DFT results

La3MnIn3Ge2 [P-62m, no. 189]
functional: DFT (r2SCAN)
electric field gradient Vzz at Ge: -12.4 ×10²¹ V/m²
EFG asymmetry parameter η at the Ge site: 0.00
absolute value of the nuclear quadrupole coupling constant of germanium: 58.7 MHz
highest Ge NQR frequency: 9.79 MHz

Na4UMo4O16 [I4_1/a, no. 88]
functional: r2SCAN+U shifted to the HSE06 gap
ordinary refractive index at 589 nm: 1.94
n (E ∥ c, λ = 589 nm): 1.93

C8H8Ag2N4O5S [P-1, no. 2]
functional: r2SCAN+rVV10
shear modulus G: 9.7 GPa
elastic modulus: 26.9 GPa
ν: 0.38
mass density: 2.92 g/cm³
bulk modulus B: 29.2 GPa
universal anisotropy: 12

Y3Mg3NiPt2 [P-62m, no. 189]
functional: DFT (r2SCAN)
number of 4d electrons per yttrium atom in filled states: 2.2
EF-referenced center of mass of the occupied Y 4d partial DOS: -2.37 eV
number of 3d electrons per nickel atom in filled states: 9.1
EF-referenced center of mass of the occupied Ni 3d partial DOS: -1.67 eV
number of 5d electrons per platinum atom in filled states: 9.1
EF-referenced center of mass of the occupied Pt 5d partial DOS: -3.60 eV

Zr3Ni4Ge2Si2 [Immm, no. 71]
functional: DFT (r2SCAN)
spectral reflectance R(λ) at 450 nm: 47 %
spectral reflectance R(λ) at 550 nm: 50 %
spectral reflectance R(λ) at 633 nm: 49 %
spectral reflectance R(λ) at 650 nm: 48 %

RbNd2CuS4 [Cmcm, no. 63]
functional: hybrid DFT (HSE06)
remark: 4f levels left out
calculated smallest valence-to-conduction band separation at the same k-point: 1.90 eV

ScZrC [P21/c]
functional: DFT (r2SCAN)
spectral reflectance R(λ) at 450 nm: 30 %
spectral reflectance R(λ) at 550 nm: 35 %
spectral reflectance R(λ) at 633 nm: 39 %
spectral reflectance R(λ) at 650 nm: 41 %

TeS7Cl2 [Pnma, no. 62]
functional: r2SCAN+rVV10
calculated bandgap: 2.34 eV

Ti4Rh5In [P4/mmm, no. 123]
functional: DFT (r2SCAN)
ωp: 3.82 eV
root mean square (RMS) electron velocity on the Fermi surface: 2.89 ×10⁵ m/s
product of electrical resistivity ρ and carrier mean free path λ: 11.2 ×10⁻¹⁶ Ω m²
minimum unscreened plasma frequency: 3.35 eV
maximum plasma frequency: 4.62 eV
ρλ along the most favorable axis: 9.00 ×10⁻¹⁶ Ω m²

HfNiCuAl [F-43m, no. 216]
functional: DFT (r2SCAN)
DOS(EF) (with SOC): 0.40 per eV per atom
binding energy per atom relative to free atoms (SOC included): 5.03 eV/atom

Na2UTiO6 [R3, no. 146]
functional: DFT (r2SCAN)
bulk modulus: 79 GPa

NaBeCrS3 [Cmcm, no. 63]
functional: DFT (r2SCAN)
a-axis hole effective mass: 1.0 mₑ
c-axis hole effective mass: 1.1 mₑ
mh* along b: 12 mₑ

Co3AuAl4 [P4/mmm, no. 123]
functional: DFT (r2SCAN)
interband imaginary permittivity ε″ at 3 eV: 12
interband imaginary permittivity ε″ at 5 eV: 9.3

NbV4Sn [F-43m, no. 216]
functional: DFT (r2SCAN)
interband imaginary permittivity ε″ at 0.5 eV: 124
interband imaginary permittivity ε″ at 0.75 eV: 62
interband imaginary permittivity ε″ at 1 eV: 40
interband imaginary permittivity ε″ at 1.25 eV: 42
interband imaginary permittivity ε″ at 1.5 eV: 37
interband imaginary permittivity ε″ at 2 eV: 24

PbS [P21/m]
functional: r2SCAN+rVV10
calculated minimum direct band gap with spin-orbit coupling: 0.93 eV
experiment: PbS (rocksalt, Fm-3m): smallest direct gap = 0.41 eV (300 K, direct)

potassium tetrachlorozincate [Pnma, no. 62]
functional: r2SCAN+rVV10
average electron effective mass: 0.46 mₑ

Mn2Ni5Zn2 [C2/m, no. 12]
functional: DFT (r2SCAN)
number of 3d electrons per manganese atom in filled states: 5.7
EF-referenced center of mass of the occupied Mn 3d partial DOS: -2.80 eV
number of 3d electrons per nickel atom in filled states: 8.9
EF-referenced center of mass of the occupied Ni 3d partial DOS: -2.08 eV
number of 3d electrons per zinc atom in filled states: 10
EF-referenced center of mass of the occupied Zn 3d partial DOS: -7.50 eV

Rb2H4TeO6 [C2/c, no. 15]
functional: r2SCAN+rVV10
electric field gradient Vzz at Te: 11.0 ×10²¹ V/m²
EFG asymmetry parameter η at the Te site: 0.75

zirconium ditelluride [C2/m, no. 12]
functional: r2SCAN+rVV10
interband imaginary permittivity ε″ at 0.5 eV: 6.5
interband imaginary permittivity ε″ at 0.75 eV: 12
interband imaginary permittivity ε″ at 1 eV: 20
interband imaginary permittivity ε″ at 1.25 eV: 23
interband imaginary permittivity ε″ at 1.5 eV: 26
interband imaginary permittivity ε″ at 2 eV: 15

tetragonal lanthanum vanadate [I4_1/amd, no. 141]
functional: DFT (r2SCAN)
shear modulus G: 34.7 GPa
elastic modulus: 94.5 GPa
ν: 0.36
mass density: 4.62 g/cm³
bulk modulus B: 111 GPa
universal anisotropy: 7.0
experiment: LaVO4 (I41/amd): bulk modulus = 93 GPa (nanostructure, high-pressure XRD)

Ag8MnSe6 [Pmn2_1, no. 31]
functional: DFT (r2SCAN)
mean Bader atomic volume of silver: 20.1 Å3
mean Bader atomic volume of manganese: 12.8 Å3
mean Bader atomic volume of selenium: 26.6 Å3

TiSn(PO4)2 [P21/m]
functional: DFT (r2SCAN)
P–O nearest-neighbor distance: 1.48 Å
Ti–O nearest-neighbor distance: 1.86 Å
Sn–O nearest-neighbor distance: 2.12 Å

BiCoRuO6 [P312, no. 149]
functional: hybrid DFT (HSE06)
calculated bandgap: 0.00 eV

Zr3InN [Cmcm]
functional: DFT (r2SCAN)
E_f: -1.06 eV/atom

Ni4Zn3In [R-3m, no. 166]
functional: DFT (r2SCAN)
CIE L*: 77
CIELAB a*: -1
CIELAB b*: 22
CIELAB chroma C*: 22

Tl3TeCl7 [Cm, no. 8]
functional: r2SCAN+rVV10
average electron effective mass: 0.50 mₑ

Ba2CoBr6 [P2_1/c, no. 14]
functional: r2SCAN+U+rVV10
average spin moment ms per Co site including the moments it induces: 3 μ_B

La2Cl5 [P2_1/m, no. 11]
functional: r2SCAN+rVV10
electron effective mass along the b axis: 2.3 mₑ

NbIr5Al4 [P4/mmm, no. 123]
functional: DFT (r2SCAN)
average Bader charge of Nb: 1.31 e
average Bader charge of Ir: -2.09 e
average Bader charge of Al: 2.29 e

BaMg2Ni [Cmcm, no. 63]
functional: DFT (r2SCAN)
number of 5p electrons per barium atom in filled states: 6.0
EF-referenced center of mass of the occupied Ba 5p partial DOS: -13.88 eV
number of 3d electrons per nickel atom in filled states: 9.2
EF-referenced center of mass of the occupied Ni 3d partial DOS: -1.30 eV

TlNiInBr6 [P312]
functional: r2SCAN+U+rVV10
valence-band hole effective mass within the ab plane: 1.4 mₑ
c-axis hole effective mass: 0.62 mₑ

Sc3CuGa3 [C2/m, no. 12]
functional: DFT (r2SCAN)
single-crystal elastic constant C11: 169 GPa
single-crystal elastic constant C12: 56.2 GPa
single-crystal elastic constant C13: 52.3 GPa
single-crystal elastic constant C22: 156 GPa
single-crystal elastic constant C23: 63.1 GPa
single-crystal elastic constant C33: 152 GPa